Calculated properties

Compound	Symmetry	Case	Functional	Calculated least direct gap [eV]	experiment
CsCuZrS₃	Cmcm	-	vdW-DF3-opt2	0.63	band gap = 1.42 eV (diffuse reflectance)
CaZn₂N₂	P3̄m1	-	PBEsol	0.78	band gap = 1.8 eV (trigonal P-3m1, powder, 300 K, diffuse reflectance)
Cs2KMnF6	Fm-3m	-	PBE+D3	0.46	-
ZrSiO4	I41/amd	on the r2SCAN structure	G0W0@HSE06	8.07	-